DFT results

HSE06+D3 run on C₁₃H₁₂N₂O₂ in #2, (001) in-plane biaxial strain of +0.8% finished: lattice parameter a = 6.691 Å, unit-cell parameter b = 9.049 Å, c-axis length = 10.50 Å, mass per unit volume = 1.369 g/cm^3, mean nearest-neighbour distance = 1.149 Å, minimum distance from C to its nearest neighbors = 1.081 Å; vs experiment: C13H12N2O2 (P-1): a = 6.737, b = 9.515, c = 10.495 Å (single crystal, 298 K, single-crystal X-ray diffraction, on the paper's own axes)
HSE06 run on Ag₄CaMgS₈Si₂ in #38 finished: calculated band gap = 2.61 eV
LAK run on Ti2TaOs in P4/mmm (remark: doubtful: it includes the strain energy of another functional's geometry) finished: E_f = -0.41 eV per atom
sX-LDA run on Ti3S4Te2 in P-3m1, -2.25% biaxial strain in the (0001) plane finished: DOS within ~0.2 eV of EF = 0.276 states/eV per atom
r²SCAN run on CdGa₂La₃Rh₂ in #38 (remark: without LO-TO splitting) finished: top zone-centre optical mode = 180 cm⁻¹
r²SCAN run on F₆NbPb in #225 (remark: doubtful: the average over energy may be far from the value at the Fermi level itself, and can even change the other way) finished: DOS within ~0.2 eV of EF = 1.897 states/eV per atom
r²SCAN run on Au₂GaNi₃ in #65 finished: DOS within ~0.2 eV of EF = 0.518 states/eV per atom
SCAN+rVV10 run on Li₃O₄V in #121 (remark: doubtful: it includes the strain energy of another functional's geometry) finished: E_f = -2.64 eV per atom